Q: What does PET-OMat-S+D3(BJ) (machine-learned potential) give for W3MoSe4S4 (space group Pm)?
A: The average volume per atom is 18.8 Å3/atom.

Q: What does PET-OMat-S (machine-learned potential) give for TiNbO4 (space group Cmmm)?
A: The average volume per atom is 11.5 Å3/atom.

Q: What does DFT (PBEsol) give for T′-CuLa2O4?
A: The average volume per atom is 14.0 Å3/atom.
When CuLa2O4 (Cmce) is measured, the volume is 13.58 Å³/atom (diffraction).

Task: estimate the DFT (PBE) result for Ga3Cs4BSe12 (space group #1).
Answer: average volume per atom 34.3 Å3/atom

Q: What does PET-OMat-S (machine-learned potential) give for GaInNSb (space group #156)?
A: The average volume per atom is 22.4 Å3/atom.

Task: estimate the DFT-LDA result for zinc-blende InAs (space group #216).
Answer: average volume per atom 27.8 Å3/atom
Experiment gives it a volume of 27.79 Å³/atom (diffraction).

Task: estimate the DFT (PBEsol) result for PtSnTe4 (space group #74).
Answer: average volume per atom 30.3 Å3/atom

Task: estimate the EAM (force field) result for AgPt3Au2 (space group C2).
Answer: average volume per atom 15.6 Å3/atom

Q: What does DFT (PBEsol) give for Ru3LaSi2 (space group #191)?
A: The average volume per atom is 16.3 Å3/atom.
As measured, Ru3LaSi2 (P63/m) has a volume of 16.55 Å³/atom (diffraction).

Task: estimate the PET-OMAD-S (machine-learned potential) result for ordered Ge0.25Si0.75 (space group #160).
Answer: average volume per atom 20.6 Å3/atom

Q: What does DFT (PBE) give for Co4Al3Fe (space group Im-3m)?
A: The average volume per atom is 11.6 Å3/atom.

Task: estimate the PET-OMat-S+D3(BJ) (machine-learned potential) result for ordered Si0.5Ge0.5O2 (space group #4).
Answer: average volume per atom 15.2 Å3/atom

Q: What does PET-OMat-S (machine-learned potential) give for Ti3Zr2N5 (space group C2/m)?
A: The average volume per atom is 10.7 Å3/atom.

Q: What does r2SCAN meta-GGA give for ordered Si0.5Sn0.25Ge0.25 (space group #157)?
A: The average volume per atom is 24.1 Å3/atom.

Q: What does DFT (PBEsol) give for Mo2W2Nb (space group #69)?
A: The average volume per atom is 15.9 Å3/atom.

Task: estimate the DFT (PBEsol) result for luzonite AlGa3As4 (space group P-43m).
Answer: average volume per atom 23.2 Å3/atom